Calculated properties

Task: estimate the r²SCAN result for AgZn₃O₄ (silver zinc oxide) (space group P4₂/mmc).
Answer: largest atomic moment 0.38 μB, magnetisation 0.00 T and lead of parallel spins over the best other order -23 meV per magnetic atom

Task: estimate the r2SCAN+U result for FeO (iron oxide) (space group P2₁/c).
Answer: largest atomic moment 3.30 μB, magnetisation 0.00 T and lead of parallel spins over the best other order -81.6 meV per magnetic atom
When FeO (Fm-3m) is measured, the ordered moment is 4.03 μB (for Fe, for the composition Fe₀.₉₉O, at 8 K, by neutron diffraction, on a powder).